When YTiMoIr2 in I-4m2 is calculated with HSE03, the density of states within about 0.2 eV of the Fermi level is 0.600 states/eV per atom.
When NiTe4Y5 in I4/m, no. 87 (on the lattice of Y5NiSe4) is calculated with MACE-MPA-0 (machine-learned potential), the shear modulus (Hill average) is 41.65 GPa, the Young's modulus (Hill average) is 111.2 GPa, the elastic constant C11 is 210.0 GPa, the elastic constant C12 is 76.21 GPa, the elastic constant C13 is 46.53 GPa and the elastic constant C33 is 254.9 GPa.
When CrGeMn2S6 in R3, no. 146 (+4.5% uniaxial strain along [0001], other dimensions held) is calculated with optB88-vdW, the net magnetic moment is 0.60 μB/atom.
When Cl4GaHg in P-1, no. 2 is calculated with HSE06+D3, the volume is 29.4 Å³/atom.
We ran r2SCAN meta-GGA on Al2LaO6Sc in P4/mmm, no. 123 (at 3 GPa) and found that its change in volume is -1.328 %.
We ran DFT (PBEsol) on Au2CuSn in P4/mmm and found that its bulk modulus is 130 GPa.
When CoIn2TiO6 in R3 (+2.25% biaxial strain in the (0001) plane) is calculated with HSE06 hybrid DFT, the net magnetic moment is 0.30 μB/atom.
When Co7Fe2Mn5 in P4/mmm, no. 123 is calculated with PET-OMat-S (machine-learned potential) (remark: without LO-TO splitting), the highest zone-center phonon frequency is 293 cm-1.
We ran r2SCAN meta-GGA on Hf2Mn3Fe in R-3m and found that its density of states within about 0.2 eV of the Fermi level is 0.767 states/eV per atom, its spin polarisation near the Fermi level is 53.12 % and its largest spin moment on one atom is 1.766 μB.
We ran r2SCAN meta-GGA on SrCuMn2F8 in Cmmm (remark: doubtful) and found that its volume is 14.1 Å³/atom.
When Al3BInN5 in R3m, no. 160 is calculated with TASK, the mean electron effective mass is 0.41 m_e.
When beta-WB in Cmcm (+1.6% uniaxial strain along [010]) is calculated with AM05, the density of states within about 0.2 eV of the Fermi level is 0.413 states/eV per atom and the mean Fermi velocity is 6.537 10⁵ m/s.
When AlCl2Ge8H19N2 in P2_1, no. 4 is calculated with HSE06+D3, the mean electron effective mass is 1.61 m_e.
We ran PET-OMat-S (machine-learned potential) on Co4Ge2Hf2Si2Zr in Immm, no. 71 and found that its formation energy is -0.76 eV/atom.
We ran HSE06+BSE on Be2F5K in C2, no. 5 (-0.5% uniaxial strain along [001]) and found that its binding energy of the lowest direct exciton is 2.084 eV, its energy of the lowest bright exciton is 7.417 eV and its refractive index at 589 nm with excitons is 1.379.
We ran DFT-LDA on Mo6PbSn in Pm-3, no. 200 (+1.5% biaxial strain in the (001) plane) and found that its density of states within about 0.2 eV of the Fermi level is 0.592 states/eV per atom.
When S2Se4V2W in P3m1, no. 156 (spins alternating (11-20) planes) is calculated with rev-vdW-DF2, the density is 6.237 g/cm³ and the mean distance to the nearest neighbour is 2.458 Å.
We ran r2SCAN meta-GGA on rock-salt TeZn and found that its density is 6.821 g/cm³, its mean distance to the nearest neighbour is 2.864 Å, its lattice constant a is 5.728 Å and its mean distance from the Zn site to its 6 nearest neighbours is 2.864 Å. When TeZn (zincblende, F-43m) is measured, the density is 5.636 g/cm³.
When C2GeSi3 in Cmc2_1, no. 36 is calculated with DFT-LDA, the computed band gap is 1.07 eV.
When Ga2SSb2Se5 in Cm, no. 8 (+1.5% uniaxial strain along [001], other dimensions held) is calculated with rev-vdW-DF2, the energy relative to the unstrained cell is 1.042 meV/atom and the uniaxial stress, positive in tension is 1.004 GPa.
When Co3MoRu3Ta in P-4m2, no. 115 is calculated with r²SCAN+rVV10, the computed band gap is 0.00 eV.
When monoclinic Nb12O33W (+1% biaxial strain in the (100) plane, other dimensions held) is calculated with HSE06 hybrid DFT, the mean distance to the nearest neighbour is 1.848 Å, the shortest distance from Nb to its first shell of neighbours is 1.777 Å and the longest distance from Nb to its first shell of neighbours is 2.302 Å.
When H2FeO2 in P-3m1 is calculated with r²SCAN+rVV10, the volume is 8.0 Å³/atom. Measurements on H2FeO2 (Cmcm) find a volume of 7.45 Å³/atom (diffraction).
We ran DFT (PBEsol) on LiMnNi2 in Fm-3m, no. 225 and found that its net magnetic moment is 1.03 μB/atom.